r2SCAN gives MgZn5S4Se2 [P3m1] (+1% biaxial strain in the (0001) plane) a strain normal to the (0001) plane of -0.606 %.

TPSS gives TaW₂N₃ [R32, #155] a density of states within about 0.4 eV of the Fermi level of 0.468 states/eV per atom and an energy of mixing from WN and TaN in the P-6m2 structure of -3.978 meV/atom.

r2SCAN gives Cs2PbF6 [P-3m1] (at 3 GPa) (remark: doubtful) a birefringence (extraordinary less ordinary index) of -0.025.

LDA predicts that In2Ga2SbAs3 [P3m1] (remark: doubtful: it includes the strain energy of another functional's geometry) has a formation energy of -0.2 eV per atom.

MS2 predicts that hexagonal strontium aluminate [P6₃22, #182] has a volume of 14 Å³ per atom. When SrAl2O4 (P21) is measured, the volume is 13.71 Å³/atom (diffraction).

r²SCAN+rVV10 predicts that diiron boride [C2/m, #12] has a density of states within about 0.2 eV of the Fermi level of 0.456 states/eV per atom, a spin polarisation near the Fermi level of -38.23 % and a largest spin moment on one atom of 2.446 μB. Experimentally, Fe2B (tetragonal CuAl2-type, I4/mcm) has an ordered moment of 1.9 μB (for Fe).

optPBE-vdW predicts that ordered Mg₀.₅Zn₀.₅Se [R3m, #160] ((0001) biaxial strain, ε = -3%) has a volume of 24 Å³ per atom.

r2SCAN predicts that MgS₂ [Pa3̄, #205] has a lattice constant a of 6.095 Å, a density of 2.593 g/cm³, a mean distance to the nearest neighbour of 2.253 Å, a shortest distance from Mg to its first shell of neighbours of 2.590 Å and a longest distance from Mg to its first shell of neighbours of 2.590 Å.

MN12-L predicts that CdLiVO₄ [Cmcm, #63] (pressurized to 5 GPa) has a calculated band gap of 3.6 eV.

PBEsol gives MgBeGe2As2P2 [C2] (remark: doubtful) a static dielectric constant of 14.

r²SCAN+SOC predicts that V₆WSn [Pm3̄, #200] has a formation energy of 0.0 eV per atom.

MN12-SX gives MgSeO4 [Cmcm] a calculated band gap of 5.6 eV.

LDA gives CrW2Ni9 [P-3m1] a density of states within about 0.4 eV of the Fermi level of 1.231 states/eV per atom, a spin polarisation near the Fermi level of 22.59 % and a largest spin moment on one atom of 2.743 μB.

PBEsol+D3 gives BeZnSe₂ [P4̄m2, #115] a calculated smallest direct gap of 2.488 eV.

PBEsol predicts that BaTiMnP₂O [Pmmm, #47] (constrained to the BaTiMnAs₂O lattice) has a net magnetic moment of 0.5 μB per atom.

r2SCAN gives K₂TaRuO₆ [Fm3̄m, #225] a spin polarisation near the Fermi level of 51.80 % and a largest spin moment on one atom of 1.623 μB.

PET-OMAD-S (machine-learned potential) gives Be3N2 [P63/mmc] (+2.4% biaxial strain in the (0001) plane) a lowest optical phonon at the zone centre (negative if imaginary) of 184.2 cm⁻¹.

PBEsol predicts that Mg2SiO4 [P-3m1] has a lowest optical phonon at the zone centre (negative if imaginary) of 145.4 cm⁻¹, a mean electronic relative permittivity of 2.896, a long-wavelength refractive index (mean over directions) of 1.702 and a birefringence (extraordinary less ordinary index) of 0.027. Measurements on Mg2SiO4 (forsterite) find a refractive index of 1.67 (at 589 nm, single value for birefringent crystal). Measurements on Mg2SiO4 (forsterite, Pnma) find a size of the birefringence of 0.035 (at 589 nm).

PET-OMAD-S (machine-learned potential) gives AgAu₂TeSe₃I [Cm, #8] (uniaxial [001] strain of +3%) a volume of 27 Å³ per atom.

MS2 gives GaAlSb2 [P21/m] a hole mass (harmonic mean over directions) of 0.220 m_e.

r2SCAN gives Sc₄CN [P2/m, #10] a volume of 17 Å³ per atom.

N12 gives HfTiSi [P4/nmm] a calculated band gap of 0.0 eV.

r²SCAN+rVV10 gives Ti₂Bi₅Se₁₂ [C2/m, #12] a volume of 27 Å³ per atom.

PET-MAD-S 1.6 (machine-learned potential) gives Cs₂CaI₄ [I4/mmm, #139] ((001) biaxial strain, ε = +0.8%) a volume of 52 Å³ per atom.